ZnMn2(PO4)2 in C2/c; r2SCAN+U; volume: 12 Å³/atom
SrCrAtO6 in P312; r²SCAN; volume: 14 Å³/atom
VFe3Co2 in C2/m; r²SCAN; volume: 12 Å³/atom
Ba2MnRhO6 in Fm-3m; r2SCAN+U; volume: 13 Å³/atom
ZrCuZn in P-62m; r²SCAN; volume: 16 Å³/atom
MgRh2Ge2 in P21/m; r²SCAN; volume: 16 Å³/atom
Sb17S27 in P1; r2SCAN+rVV10; volume: 25 Å³/atom
HoRh2Si2 in I4/mmm; r²SCAN; volume: 16 Å³/atom [lab value: volume 15.94 Å³/atom (diffraction)]
La2PdPt3Sn2 in P3m1; r²SCAN; volume: 22 Å³/atom
Ni7Ge4 in Imm2; r²SCAN; volume: 12 Å³/atom
HfTiNiRh in F-43m; r²SCAN; volume: 15 Å³/atom
Sr4Au3Sn in Pmm2; r²SCAN; volume: 31 Å³/atom
Tb11Ni4In9 in Cmmm; r²SCAN; volume: 24 Å³/atom
PrRhGe in Pnma; r²SCAN; volume: 20 Å³/atom
C16H17NO4 in P21; r2SCAN+rVV10; volume: 9 Å³/atom
TaNi2Sb2 in Pnma; r2SCAN+rVV10; volume: 19 Å³/atom
C6H6ClN3O2 in Pc; r2SCAN+rVV10; volume: 10 Å³/atom [lab value: volume 10.72 Å³/atom (293 K, diffraction)]
CaZnVF6 in P-31c; r2SCAN+U; volume: 13 Å³/atom
CsRbTcF6 in P-31c; r²SCAN; volume: 22 Å³/atom
Na2YPuO6 in R3; r²SCAN; volume: 14 Å³/atom
LiPbBrCl2 in Cmcm; r2SCAN+rVV10; volume: 26 Å³/atom
K2NaGa3F12 in R-3m; r²SCAN; volume: 15 Å³/atom
LaYAg4 in Cmmm; r²SCAN; volume: 23 Å³/atom
Ti3RhPdIn3 in P-6; r²SCAN; volume: 18 Å³/atom
Ba2Sr2Pt in C2/m; r2SCAN+rVV10; volume: 49 Å³/atom
C15H11AsOS2 in Cc; r2SCAN+rVV10; volume: 11 Å³/atom
CsGaSnTe3 in Cmcm; r2SCAN+rVV10; volume: 37 Å³/atom
Sc5TiAl6 in Immm; r²SCAN; volume: 19 Å³/atom
La2Zn3In3 in Pmmm; r²SCAN; volume: 25 Å³/atom
Y2Rh5AlB2 in P4/mbm; r²SCAN; volume: 14 Å³/atom
SrCa8Mg4 in I4/mmm; r²SCAN; volume: 37 Å³/atom
KTl2ScCl6 in R-3; r2SCAN+rVV10; volume: 29 Å³/atom